Computed values

Task: estimate the HSE06@PBE result for SnGeSTe (R3m).
Answer: calculated E<sub>g</sub> 0.52 eV

Task: estimate the LDA result for Cd<sub>2</sub>SeTe (P4/mmm).
Answer: electronic density of states near the Fermi level (within about 0.2 eV) 0.376 states/eV per atom and average band velocity magnitude at E<sub>F</sub> 5.021 10⁵ m/s

Q: What does WC give for a sheet of NiO2 (+1.5% biaxial strain in its plane)?
A: The electron affinity (EA) is 6.91 eV.

Task: estimate the rVV10 result for rock-salt HfC (Fm-3m).
Answer: electronic density of states near the Fermi level (within about 0.2 eV) 0.141 states/eV per atom, polycrystalline shear modulus in the Voigt-Reuss-Hill approximation 177.7 GPa, VRH Young's modulus 425.4 GPa, elastic constant C<sub>11</sub> 494.6 GPa, elastic constant C<sub>12</sub> 104.0 GPa and elastic constant C<sub>44</sub> 166.8 GPa
When it is measured, the shear modulus is 195 GPa (B1 NaCl, 298 K), the Young's modulus is 410 GPa (ceramic), the C11 is 500 GPa (B1 NaCl, 298 K), the C12 is 114 GPa (B1 NaCl, 298 K) and the C44 is 180 GPa (B1 NaCl, 298 K).

Q: What does PW91 give for ZnB4Sn (Pmmm) (at 16 GPa)?
A: The electronic density of states near the Fermi level (within about 0.2 eV) is 0.158 states/eV per atom.

Task: estimate the GGA-PBE result for antiperovskite PdFe<sub>3</sub>N.
Answer: magnetic moment 1.62 Bohr magnetons per atom

Q: What does LDA give for GaB5N3P3 (Amm2) (remark: doubtful: it includes the strain energy of another functional's geometry)?
A: The ΔH<sub>f</sub> is -0.13 eV/atom.

Task: estimate the PBE+U result for MnS2O6 (P21/c).
Answer: magnetic moment 0.00 Bohr magnetons per atom

Q: What does GGA-PBE give for Sn<sub>2</sub>Na (Fmmm)?
A: The average volume per atom is 29.0 Å³/atom.
As measured, Sn2Na (C2/m) has a volume of 28.91 Å³/atom (150 K, diffraction).

Q: What does GGA-PBE give for Cd<sub>2</sub>Ti (P6<sub>3</sub>/mmc)?
A: The density ρ is 7.343 g/cc, the average distance from each atom to its closest neighbor is 2.879 angstrom, the lattice constant a is 5.648 angstrom, the c is 8.929 angstrom and the average distance from the Cd site to its first coordination shell is 3.001 angstrom.

Q: What does GGA-PBEsol give for WCr (Cmmm)?
A: The electronic density of states near the Fermi level (within about 0.2 eV) is 0.695 states/eV per atom and the average band velocity magnitude at E<sub>F</sub> is 5.204 10⁵ m/s.

Q: What does GGA-PBE give for FeMnAs<sub>2</sub>O<sub>6</sub> (Cm) (+0.5% (001) biaxial strain)?
A: The average volume per atom is 13.4 Å³/atom.